Calculated properties

crystal	symmetry	case	method	remark	result	measured
Si2GeSn	R3m	at 2 GPa	OFR2	-	volume 23.2 Å³/atom	-
tetragonal Ru2NbZr	#123	-	r2SCAN+SOC	-	volume 16.5 Å³/atom	-
hexagonal ordered Hf0.75Zr0.25	#187	-	PET-OMat-S (machine-learned potential)	-	formation energy 0.00 eV/atom	-
tetragonal InPdSb	#129	-	MACE-MPA-0 (machine-learned potential)	-	formation energy -0.36 eV/atom	-
cubic Al8AuPt3	#221	-	OFR2	-	volume 17.2 Å³/atom	-
trigonal Ni3Ti2ZrSi3	#156	-	DFT-r2SCAN	without LO-TO splitting	highest zone-center phonon frequency 359 cm-1	-
trigonal CuIn5	#164	-	LDA (VWN)	-	calculated band gap 0.00 eV	-
trigonal Cu2AgPd3	#164	-	r2SCAN+D3(BJ)	-	formation energy -0.07 eV/atom	-
orthorhombic Mo3FeV4	#69	-	HISS	without LO-TO splitting	highest zone-center phonon frequency 334 cm-1	-
NaAlO2	I-42d	-	HSE06+BSE	-	binding energy of the lowest direct exciton 0.874 eV; refractive index at 589 nm with excitons 1.697	NaAlO2 (Pna21): refractive index = 1.566 (at 589 nm)
tetragonal Au2Ti	#139	biaxially strained by +2.4% in the (100) plane	DFT-r2SCAN	without LO-TO splitting	highest zone-center phonon frequency 206 cm-1	-
HfZrGe2O8	I-4m2	-	DFT (LDA)	-	mean electronic relative permittivity 4.366; long-wavelength refractive index (mean over directions) 2.090; birefringence (extraordinary less ordinary index) 0.099	-
Ti2NbZn	I4/mmm	-	DFT-r2SCAN	-	lattice constant a 3.965 Å; lattice constant c 8.324 Å; density 6.446 g/cm³; mean distance to the nearest neighbour 2.804 Å	-
orthorhombic Hf2SSeTe2	#44	-	vdW-DF3-opt1	-	density of states within about 0.2 eV of the Fermi level 0.206 states/eV per atom	-
cubic RhSrKH6	#216	biaxially strained by +1% in the (110) plane	PET-OMAD-S (machine-learned potential)	-	volume 12.7 Å³/atom	-
cubic Rh2AlSc	#225	-	DFT-r2SCAN	-	volume 14.8 Å³/atom	-
GeSe2	P63mc	-4.5% biaxial strain in the (0001) plane, other dimensions held	DFT-HSE06	-	calculated band gap 0.00 eV	unstrained GeSe2 (amorphous): optical gap = 2.24 eV (298 K, approximate)
tetragonal Li2NaBrI2	#139	under 2 GPa pressure	DFT-HSE06	-	calculated band gap 5.31 eV	-
orthorhombic SnMgO3	#74	-	MGGAC	-	calculated band gap 2.56 eV	SnMgO3 (phase not stated): optical gap = 3.38 eV (film, direct allowed, spray-deposited from 1:1 Mg:Sn solution, annealed at 500 C, Tauc plot)
Ca2SnSe3	P-3m1	-	PET-OMAD-S (machine-learned potential)	-	formation energy -1.48 eV/atom	-
Ta2W7	P-3m1	-	DFT (LDA)	-	calculated band gap 0.00 eV	-
tetragonal GaAgPd2	#139	-	DFT-PBEsol	-	bulk modulus 167 GPa	-
Ba2PtAu	Amm2	at 3 GPa	DFT-PBEsol	without LO-TO splitting	highest zone-center phonon frequency 120 cm-1	-
cubic CdPdRhSc	#216	in the unit cell of ScRhNiCd	PET-OMat-S (machine-learned potential)	without LO-TO splitting	highest zone-center phonon frequency 228 cm-1	-
rhombohedral NiGdO3	#167	-	PBEsol+SOC	-	net magnetic moment 1.44 μB/atom	NiGdO3 (Pnma): saturation moment per atom = 1.5 μB (powder, in a saturating field, 2 K, magnetization to 14 T)
Cs2LiInF6	P-3m1	-	r2SCAN+D3(BJ)	doubtful	hole mass (harmonic mean over directions) 5.361 m_e	-
monoclinic ordered Sn0.125Si0.875	#8	biaxially strained by +0.8% in the (001) plane	evGW0@r2SCAN	-	calculated band gap 0.86 eV	-
tetragonal NbHf2Si	#123	-	HISS	-	volume 18.6 Å³/atom	-
monoclinic Ag4KCsRb2Se4	#12	in the unit cell of Rb2CsKAg4Te4	DFT-HSE06	-	lowest optical phonon at the zone centre (negative if imaginary) 28.06 cm⁻¹	-
orthorhombic Be2Cd2S3Se	#38	-	DFT-PBEsol	-	hole mass (harmonic mean over directions) 0.397 m_e; shear modulus (Hill average) 30.46 GPa; Young's modulus (Hill average) 80.19 GPa; highest zone-centre vibration of the computed cell 531.3 cm⁻¹; Poisson's ratio (Hill average) 0.316; longitudinal speed of sound in a polycrystal 5.061 km/s	-
tetragonal Al2GaIn2P5	#119	-	DFT-r2SCAN	-	volume 22.4 Å³/atom	-
orthorhombic RhMn2B2	#65	strained +1.5% in shear between [010] and [001]	DFT-r2SCAN	without LO-TO splitting	highest zone-center phonon frequency 788 cm-1	-